Within TASK, Re2S4Cl5 [P1] is found to have a maximum spin magnetic moment on a single atom of 0.928 μB.
Within r2SCAN, RbGaCrO4 [Imm2] is found to have a maximum spin magnetic moment on a single atom of 1.890 μB.
SrFe2P4O14 [P-1] (AFM, alternating (001) planes) was studied in SCAN, where its maximum spin magnetic moment on a single atom equals 4.214 μB.
In2Fe3AlO9 [Cmcm] was studied in r2SCAN, where its maximum spin magnetic moment on a single atom equals 4.020 μB.
Within PBE, Y2Fe3Ge5 [Ibam] is found to have a maximum spin magnetic moment on a single atom of 1.890 μB.
Within PBEsol, CuMn2SbSe4 [Cm] is found to have a maximum spin magnetic moment on a single atom of 3.925 μB.
KAg3Mn4F12 [Amm2] was studied in PBE+U, where its maximum spin magnetic moment on a single atom equals 4.660 μB.
Within PBE+U, Li6V2CrF18 [C2/m] is found to have a maximum spin magnetic moment on a single atom of 2.000 μB.
Within r2SCAN, Ca6V3FeO12 [R32] is found to have a maximum spin magnetic moment on a single atom of 3.620 μB.
Within r2SCAN, NaMn2PbF9 [C2/c] is found to have a maximum spin magnetic moment on a single atom of 3.820 μB.
Within PBE+U, Na2Ni2Ge2O7 [Ama2] is found to have a maximum spin magnetic moment on a single atom of 1.800 μB.
Within r2SCAN, Ag2PtV3O8 [Cmc21] is found to have a maximum spin magnetic moment on a single atom of 1.750 μB.
CsNiCl3 [P63/mmc] was studied in r2SCANh, where its maximum spin magnetic moment on a single atom equals 1.635 μB. Experiment gives CsNiCl3 (P63/mmc) an ordered moment of 1.04 μB (for Ni, neutron scattering).
Within r2SCAN, SrMnSbF [P4/nmm] (+1.5% biaxial strain parallel to (001), zero out-of-plane strain) is found to have a maximum spin magnetic moment on a single atom of 4.134 μB, an E_strain of 3.293 meV per atom and a mean in-plane stress (negative in compression) of 1.682 GPa.
Li2Mn2B2O7 [P21/m] was studied in r2SCAN, where its maximum spin magnetic moment on a single atom equals 3.760 μB.
Mn2SeTe [P3m1] was studied in HSE06 (remark: not the ground state), where its maximum spin magnetic moment on a single atom equals 4.522 μB.
RhPt3O8 [P2/m] was studied in PBEsol, where its maximum spin magnetic moment on a single atom equals 0.308 μB.
Pb2TiTaO6 [P4/mmm] (+1% uniaxial strain along [100], other dimensions held) was studied in TPSS (remark: doubtful), where its maximum spin magnetic moment on a single atom equals 0.447 μB.
NaNiO2 [P21/c] (under biaxial strain of +1% in the (001) plane) was studied in AM05, where its maximum spin magnetic moment on a single atom equals 0.704 μB. Experiment gives unstrained NaNiO2 (monoclinic Jahn-Teller distorted layered structure, C2/m) an ordered moment of 1 μB (powder, for Ni, neutron diffraction).
KEuPd5Zn5 [Cmm2] was studied in revPBE+U, where its maximum spin magnetic moment on a single atom equals 6.929 μB.
CoMnSbO6 [P42nm] was studied in r2SCAN, where its maximum spin magnetic moment on a single atom equals 3.030 μB.
Within PBEsol, LaCrO3 [Pm-3m] (at the lattice parameters of LaVO3) is found to have a maximum spin magnetic moment on a single atom of 2.198 μB. When unstrained LaCrO3 (perovskite, Pnma) is measured, the ordered moment is 2.8 μB (for Cr).
Within PBE+U, Ca2VRuO6 [P21/c] is found to have a maximum spin magnetic moment on a single atom of 1.360 μB.
LiMnO2 [Fddd] was studied in RPBE, where its maximum spin magnetic moment on a single atom equals 3.388 μB. Experiment gives LiMnO2 (Pmmn) an ordered moment of 3.69 μB (for Mn, 11 K, neutron powder diffraction).